formula & symmetry & system & method & remark & result & experimental value \\
\hline
strontium lanthanum tantalum oxide Sr$_2$LaTaO$_6$ & #148 & - & MACE-MPA-0 (machine-learned potential) & - & bulk modulus 118 GPa & - \\
CaSnO3 & R-3 & - & HSE & - & mean atomic volume 13.3 Å³/atom & volume 13.29 Å³/atom (diffraction) \\
Sr-Sc-Au-Ga compound SrScAu$_2$Ga$_2$ & #164 & - & r²SCAN & without LO-TO splitting & top zone-centre optical mode 219 1/cm & - \\
wurtzite-derived Mg$_2$PN$_3$ & - & -2% equibiaxial strain in (100) & r²SCAN & - & min. optical phonon freq. at Γ (imag. as negative) 254.1 1/cm; lattice thermal conductivity at 300 K, averaged over x, y and z 29.10 W m⁻¹ K⁻¹; average lattice thermal conductivity of the isotopically pure crystal at 300 K 29.88 W m⁻¹ K⁻¹ & - \\
YNbAl4 & F-43m & - & HSE & - & min. optical phonon freq. at Γ (imag. as negative) 136.7 1/cm & - \\
magnesium beryllium sulfide Mg$_2$BeS$_3$ & #9 & +3% [010]/[001] shear strain & r²SCAN & without LO-TO splitting & top zone-centre optical mode 512 1/cm & - \\
KLi2SbS4 & I-42m & - & r²SCAN+D3(BJ) & - & ε$_∞$ (isotropic average) 4.217; long-wavelength refractive index n$_∞$ averaged over polarisation directions 2.054; birefringence Δn (n$_e$ − n$_o$) -0.010 & - \\
Ti & Im-3m & - & vdW-DF3-opt1 & - & density of states within about 0.2 eV of the Fermi energy 2.157 states/eV per atom; average Fermi velocity 3.150 10⁵ m/s & - \\